First-principles data

LaCo2B2 [I4/mmm], ε_biax = -1% in the (001) plane by HSE06 => calculated energy band gap 0.00 eV [experimental value: unstrained LaCo2B2 (I4/mmm): band gap = 0 eV (metallic, no gap)]
LiYOS [P4/nmm] by r2SCAN => calculated energy band gap 3.59 eV
MnAl (manganese aluminum) [Pm-3m], +1.6% biaxial strain in (110), no Poisson relaxation by rSCAN => calculated energy band gap 0.00 eV
Zr3RhSi3Ge2 [P-62m], in the Zr3RhGa3Ge2 lattice by r2SCAN => calculated energy band gap 0.00 eV
Sc2TiCu3 [Cmmm], in the Sc2TiPd3 lattice by PBEsol => calculated energy band gap 0.00 eV
NaHgSbSe4 [I-4], in the NaHgSbS4 lattice by r2SCAN => calculated energy band gap 1.28 eV
CsIrS2 [R-3m] by CAM-B3LYP => calculated energy band gap 5.24 eV
RbAlC2O6 [R-3] by r²SCAN+D3(BJ) => calculated energy band gap 5.46 eV
MgCd2Se3 [P-3m1] by WC => calculated energy band gap 0.25 eV
Pb4GeTe5 [Immm], on the lattice of Pb4SnTe5 by HSE06 => calculated energy band gap 1.02 eV
Ti2Ru2C3N [Cmmm], in the Ti2Nb2C3N lattice by HSE12s => calculated energy band gap 0.00 eV
In2Au3As5 [R3m], in the In2Au3Sb5 lattice by rev-vdW-DF2 => calculated energy band gap 0.00 eV
BiSb7 [R3m] by LDA => calculated energy band gap 0.00 eV
TiSnTaSe6 [P3m1], ε_biax = -2% in the (10-10) plane by HSE06+D3(BJ) => calculated energy band gap 0.00 eV
γ-Nb4N3 by r²SCAN+D3(BJ)-ATM+SOC => calculated energy band gap 0.00 eV [experimental value: Nb4N3 (tetragonal, I4/mmm): band gap = 0 eV (a metal, no gap)]
HgZn5S4Se2 [P3m1] by HSE06 => calculated energy band gap 1.94 eV
thortveitite-type indium germanate, [100], [010] shear strain component = +3.6% by WC => calculated energy band gap 2.06 eV [experimental value: unstrained In2Ge2O7 (C2/m): band gap = 4.43 eV]
In2AlP2N [P3m1] by r2SCAN => calculated energy band gap 0.00 eV
HfS3 (hafnium trisulfide) [P21/m] by HSE06+D3(BJ) => calculated energy band gap 1.96 eV [experimental value: optical gap = 2.8 eV (ZrSe3 type, optical absorption)]
NaCl-type cadmium selenide, at a pressure of 2 GPa by HSE06 (remark: doubtful) => calculated energy band gap 0.38 eV [experimental value: CdSe (phase not stated): band gap = 1.7 eV (n-type electrode)]
NaGaS2 [P-3m1] by vdW-DF-C09 => calculated energy band gap 1.48 eV
C15 NbCr2 [Fd-3m], -1.6% uniaxial strain along [001] by r2SCAN => calculated energy band gap 0.00 eV
NaLiCdO2 [C2/m], +0.75% biaxial strain in the (001) plane by GW (G0W0 from r²SCAN) => calculated energy band gap 2.62 eV
YGe2 [P21/m] by optB88-vdW => calculated energy band gap 0.00 eV [experimental value: YGe2 (Cc (tetragonal), I41/amd): band gap = 0 eV (a metal, no gap)]